Calculated properties

1. Pd3Nb2S8 in #164: r2SCAN+D3(BJ) calculated electronic band gap 1.20 eV
2. monoclinic purple tungsten oxide, (001)-plane biaxial strain: +1.5%, cell clamped out of plane: HSE12 calculated electronic band gap 0.00 eV
3. TiWMoCo5 in Amm2: PBEsol calculated electronic band gap 0.00 eV
4. C22H8S6 in #2, at a pressure of 1 GPa: HISS calculated electronic band gap 1.43 eV
5. Au2InSn in P4/mmm, on the lattice of Au2AgSn: vdW-DF-cx calculated electronic band gap 0.00 eV
6. AgCuHgGeTe4 in I-4, -0.8% uniaxial strain along [110]: r2SCAN calculated electronic band gap 0.00 eV
7. C15H30InN3O3S3 in #2: HSE06+D3 (remark: doubtful: the cell isn't fully relaxed) calculated electronic band gap 5.00 eV
8. In5AlP3Sb3 in #38, uniaxially strained by +2.4% along [010]: HSE06 calculated electronic band gap 0.00 eV
9. C4H6S2 in #43: HSE06+D3(BJ) calculated electronic band gap 4.91 eV
10. silicon(IV) oxide in #40: HSE06 calculated electronic band gap 7.56 eV; vs experiment: SiO2 (hexagonal, P3121): band gap = 8.9 eV (direct)
11. HgS in P3m1: HSE06 calculated electronic band gap 0.41 eV; vs experiment: HgS (red HgS, P3121): band gap = 2.1 eV
12. MgZnGaAl2 in #107: LDA calculated electronic band gap 0.00 eV
13. AgNaIn2Se4 in #121: evGW@r2SCAN calculated electronic band gap 1.57 eV
14. IrTe6Br3 in #167: HSE06@PBE calculated electronic band gap 1.57 eV
15. Ca3SiO in #74, (010) biaxial strain, ε = -1.5%: HSE06 calculated electronic band gap 0.46 eV; vs experiment: unstrained Ca3SiO (Imma): band gap = 0.87 eV (powder, diffuse reflectance)
16. LaZnAg3Si2 in #38: vdW-DF-C09 calculated electronic band gap 0.00 eV
17. MoNiCuAl in P4mm: rev-vdW-DF2 calculated electronic band gap 0.00 eV
18. ordered CaS0.25Se0.75 in #166: HSE06 calculated electronic band gap 3.05 eV
19. C12H24N2Se2 in #2: GW (G₀W₀@HSE06) calculated electronic band gap 4.29 eV
20. Li4FeAs2 in Immm: HSE06 calculated electronic band gap 0.00 eV
21. Nb4AgAlC2 in #187: PBEsol+DMFT calculated electronic band gap 0.00 eV
22. Ir3Co in #139: LDA calculated electronic band gap 0.00 eV
23. Pb2SnS3 in #59, (001) biaxial strain, ε = -0.5%: evGW0@r2SCAN calculated electronic band gap 1.15 eV
24. Pb2Cd2SnSe5 in P-1, at 4 GPa: r2SCAN calculated electronic band gap 0.49 eV